According to HSE06+D3, Sm2O2Te (space group I4/mmm, tetragonal) (remark: 4f levels left out) has a theoretical direct band gap of 3.06 eV and a theoretical electronic band gap Eg with SOC included of 2.06 eV.
According to HSE06, CuGa2AsTe2 (space group Cm, monoclinic) has a theoretical direct band gap of 0.96 eV and a theoretical electronic band gap Eg with SOC included of 0.80 eV.
According to HSE06, BiZrO4 (space group P-1, triclinic) has a theoretical direct band gap of 2.11 eV.
At the HSE06 level, CaBi2Ta2O9 (space group Cmc2_1, orthorhombic) shows a theoretical direct band gap of 4.30 eV and a theoretical electronic band gap Eg with SOC included of 4.04 eV.
At the HSE06 level, CuAlSiSe4 (space group I-4) shows a theoretical direct band gap of 3.16 eV and a theoretical electronic band gap Eg with SOC included of 2.99 eV.
According to HSE06, BaCa2Si3O9 (space group P-1) has a theoretical direct band gap of 6.50 eV, a density of 3.68 g/cm^3 and an energy above the lowest-energy combination of other phases of 4 meV/atom. In experiments on it, the density is 3.67 g/cm³ (walstromite, given as specific gravity).
At the r2SCAN level, CuNbO3 (space group R-3, rhombohedral) shows a theoretical direct band gap of 1.31 eV. In the lab, CuNbO3 (C2/m) shows a smallest direct gap of 2.09 eV (powder, diffuse reflectance).
According to HSE06, Li3GdI3Br3 (space group R3, rhombohedral) has a theoretical direct band gap of 4.17 eV.